Simulation summary

We ran r2SCAN on B2O3 [P61] and found that its theoretical Eg is 8.3 eV. Measurements on B2O3 (α, hexagonal, P3121) find a band gap of 9.0 eV.
We ran r2SCAN+rVV10 on tantalum beryllium carbide (TaBe4C3) [R-3m] and found that its atomic volume is 8 A^3/atom.
We ran PBE on low-temperature orthorhombic NaCN [Pmmn] and found that its atomic volume is 17 A^3/atom.
When SrMnO3 [Pnma] is calculated with r2SCAN+U, the theoretical Eg is 3.0 eV. Measurements on SrMnO3 (4H hexagonal perovskite, P63/mmc) find a band gap of 2.5 eV (film, UV-Vis transmission).
When Cr2NiS2Cl4 [P-1] is calculated with r2SCAN+rVV10, the conduction band edge spin splitting is 0.91 eV.
When potassium lanthanum titanium oxide (KLaTiO4) [P4/nmm] is calculated with r2SCAN, the K0 is 103 GPa.
When WOs4 intermetallic [P21/m] is calculated with r2SCAN, the magnetization M is 0.0 μB per atom.
When chromium cobalt boride (Cr3CoB2) [Fmm2] is calculated with r2SCAN, the enthalpy of formation is -0.2 eV/atom.
We ran r2SCAN+rVV10 on Sc3CNF2 [R3m] and found that its K0 is 99 GPa.
We ran HSEsol on LiPN2 [I-42d] and found that its theoretical Eg is 5.0 eV.
We ran r2SCAN+U on Cs2Mn2O9As2 [R-3m] and found that its enthalpy of formation is -1.8 eV/atom.
When potassium sodium platinum telluride (KNaPtTe2) [C2/m] is calculated with r2SCAN+rVV10, the crystallographic density Dx is 5.77 g/cm^3 and the energy of cohesion is 3.48 eV/atom.
We ran r2SCAN on lithium manganese fluoride (LiMnF4) [P21/c] and found that its maximum local magnetic moment is 3.20 μB, its magnetization is 0.00 T and its energy gain of the FM state over the most stable alternative spin configuration is -1 meV per magnetic atom.
We ran PBE on RhSbO4 [I41md] and found that its crystallographic density Dx is 6.90 g/cm^3, its energy above the lowest-energy combination of other phases is -15 meV per atom, its energy of cohesion is 4.55 eV/atom and its N(EF) is 0.04 per eV per atom.
We ran r2SCAN+rVV10 on MgH6C2O6S2 [P-3] and found that its magnetization M is 0.0 μB per atom.
When manganese hafnium tantalum oxide (Mn2Hf2Ta3O13) [C2/m] is calculated with PBE, the magnetization M is 0.0 μB per atom.
We ran r2SCAN+U on Sr4NiTaO8 [Cmmm] and found that its atomic volume is 14 A^3/atom.
We ran r2SCAN+rVV10 on PtS2Br6 [P-1] and found that its lattice energy is 173.1 kJ/mol.
We ran r2SCAN on lithium cerium nitride (Li2CeN2) [P-3m1] and found that its atomic volume is 12 A^3/atom.
We ran r2SCAN+U on MnNaB2O5 [P-1] and found that its atomic volume is 10 A^3/atom.
We ran PBE+U on VLiPO4 [Cmcm] and found that its crystallographic density Dx is 3.47 g/cm^3.
When MnSr2OF5 [C2/m] is calculated with r2SCAN+U, the atomic volume is 13 A^3/atom.
We ran HSEsol on cadmium selenide (CdSe) [Fm-3m] and found that its magnetization M is 0.0 μB per atom.
We ran r2SCAN on NiGa intermetallic [P6/mmm] and found that its enthalpy of formation is -0.4 eV/atom. In the lab, NiGa (Pm-3m) shows a formation enthalpy of -89.81 kJ/mol (powder, 298 K, direct synthesis calorimetry).
We ran HSE06 on A-type Tb2O3 (remark: 4f levels left out) and found that its theoretical Eg is 5.7 eV. Measurements on Tb2O3 (Ia-3) find a band gap of 3.7 eV.
We ran r2SCAN on Na2As2Se3S [P1] and found that its enthalpy of formation is -0.7 eV/atom.
We ran HSE06 on potassium cadmium bromide (KCdBr3) [R3c] and found that its theoretical Eg is 2.7 eV.
When double perovskite MgBa2TeO6 is calculated with r2SCAN+D3, the atomic volume is 13 A^3/atom.
We ran r2SCAN on nickel iridium silicide (Ni2IrSi) [I4/mcm] and found that its magnetization M is 0.0 μB per atom.
When Ge [P-6m2] is calculated with r2SCAN, the crystallographic density Dx is 5.24 g/cm^3, the energy above the lowest-energy combination of other phases is 122 meV per atom, the energy of cohesion is 3.76 eV/atom and the N(EF) is 0.22 per eV per atom. When Ge (Fd-3m) is measured, the cohesive energy is 374.5 kJ/mol (heat of sublimation). When Ge (diamond, Fd-3m) is measured, the density is 5.32 g/cm³ (298 K).
When cesium potassium silver antimonide (CsK2Ag3Sb2) [R-3m] is calculated with r2SCAN+rVV10, the atomic volume is 32 A^3/atom.
When cesium cadmium antimonide (CsCdSb) [I41md] is calculated with HSEsol, the enthalpy of formation is -0.3 eV/atom.